According to r²SCAN, InCuAg2 (P4/mmm, No. 123) has a mean atomic volume of 16.9 Å^3/atom. At the HLE17 level, S (Pnnm) shows a computed smallest direct gap of 2.802 eV. According to rSCAN, TaLaBa2O6 (R-3, No. 148) (pressurized to 6 GPa) has a computed smallest direct gap of 4.406 eV. According to HSE06, wurtzite indium(III) arsenide (P63mc, No. 186) (+0.8% equibiaxial strain in (10-10)) has a computed VBM–CBM gap of 0.36 eV. When InAs (wurtzite, P63mc) is measured, the band gap is 0.44 eV (nanostructure, 300 K, polarized photocurrent spectroscopy).